Computed values

MACE-MPA-0 (machine-learned potential) predicts that Ag2AuPt in R3m has an atomic volume of 17.2 Å3/atom.

r2SCAN meta-GGA predicts that Ru2Mo2V3TiN4 in C2 has an atomic volume of 11.2 Å3/atom.

MS-B86bl predicts that Hg2MgO3 in P3m1 has an atomic volume of 15.9 Å3/atom.

AM05 gives Al4SiC4 in P6_3mc an atomic volume of 11.2 Å3/atom. Experimentally, it has a volume of 11.20 Å³/atom (298 K, diffraction).